Calculated properties

Ag2InGaTe4 in I-4 | rev-vdW-DF2 (remark: doubtful: the pseudopotential, basis or grid may have caused an error) | lowest optical-branch frequency at the BZ center (negative for an imaginary mode) 17.36 cm-1
tetragonal Ca4PSbO in I4mm | HSE06 hybrid DFT | theoretical minimum direct band gap 2.082 eV
tetragonal Pt3V2 in I4/mmm | HSE06 hybrid DFT | theoretical energy gap 0.00 eV
NaLa2TaSO5 in Pc | AM05 (remark: doubtful: it includes the strain energy of another functional's geometry) | excess enthalpy over a mechanical mixture of P21/c NaLa2TaO6 and P21/c NaLa2TaS6 27.07 meV per atom
Co2FeAl in Fm-3m, +1.5% uniaxial strain along [111] | r2SCAN meta-GGA | D(E) averaged from about 0.2 eV below to about 0.2 eV above EF 0.303 states/eV per atom | ⟨vF⟩ 5.674 10⁵ m/s | spin polarization near EF 23.98 % | largest local spin magnetic moment μ_spin 2.953 Bohr magnetons | strain energy per atom 2.835 meV per atom | uniaxial stress σ (positive in tension) 5.276 GPa [experiment: CoFe0.5Al0.5 (Pm-3m): ordered moment = 2.68 μB (film, 10 nm, for Fe, 300 K, XMCD sum rules)]
Al7As6Sb in R3m | DFT (PBEsol) | conduction-band effective mass 0.32 m0
Mg6TiO8 in Fm-3m, +0.75% uniaxial strain along [001] | DFT-LDA | strain energy per atom 0.376 meV per atom | uniaxial stress σ (positive in tension) 1.644 GPa
cubic Ga3AlTe4 in Pm-3m | HISS | atomic volume 24.7 A^3/atom
tetragonal PtRh2LuB in P4/mmm | DFT (PBEsol) (remark: without LO-TO splitting) | top zone-centre optical mode 607 cm-1
Heusler SnRh2Mn in Fm-3m | HSE06 hybrid DFT (remark: without LO-TO splitting) | top zone-centre optical mode 220 cm-1
trigonal AlGaTeS in P3m1, -0.8% (0001) biaxial strain | r2SCAN+rVV10 | atomic volume 25.8 A^3/atom
tetragonal IrRh2Sb in I4/mmm | PBEsol+SOC | D(E) averaged from about 0.2 eV below to about 0.2 eV above EF 1.212 states/eV per atom
trigonal Sn2Li2CaSr in P-3m1 | DFT-LDA | D(E) averaged from about 0.2 eV below to about 0.2 eV above EF 0.552 states/eV per atom
orthorhombic PtPdEu2Ge6 in Amm2 | DFT (PBEsol) (remark: without LO-TO splitting) | top zone-centre optical mode 256 cm-1
orthorhombic GeSi7 in Amm2 | r2SCAN meta-GGA (remark: without LO-TO splitting) | top zone-centre optical mode 509 cm-1
CsCl-type AlPd | vdW-DF3-opt2 | D(E) averaged from about 0.4 eV below to about 0.4 eV above EF 0.319 states/eV per atom
MoMn4 in I4/m | DFT (PBEsol) | atomic volume 11.6 A^3/atom
tetragonal GaAgMg2Se4 in I-42m, [100], [001] shear strain component = +1.12% | r2SCAN meta-GGA | lowest optical-branch frequency at the BZ center (negative for an imaginary mode) 46.95 cm-1 | one-third of the trace of the high-frequency dielectric tensor 5.527 | static refractive index n(0) averaged over directions 2.351
trigonal RuZrBr6 in P31m | rVV10 | conduction-band effective mass 1.66 m0
tetragonal PbBaSe2 in P4/mmm | PET-OMat-S (machine-learned potential) (remark: without LO-TO splitting) | top zone-centre optical mode 146 cm-1
monoclinic barium carbide in C2/c | sX-LDA | theoretical minimum direct band gap 2.878 eV
trigonal NbTaHfC3 in P3m1, +1.2% (11-20) biaxial strain | DFT (PBEsol) | atomic volume 11.5 A^3/atom
trigonal Ru3LaSr2O9 in P-3m1 | r2SCAN+rVV10 | D(E) averaged from about 0.4 eV below to about 0.4 eV above EF 0.361 states/eV per atom | spin polarization near EF -72.30 % | largest local spin magnetic moment μ_spin 1.094 Bohr magnetons
cubic SnNiSb in F-43m | PET-OMat-S (machine-learned potential) | lowest optical-branch frequency at the BZ center (negative for an imaginary mode) 121.0 cm-1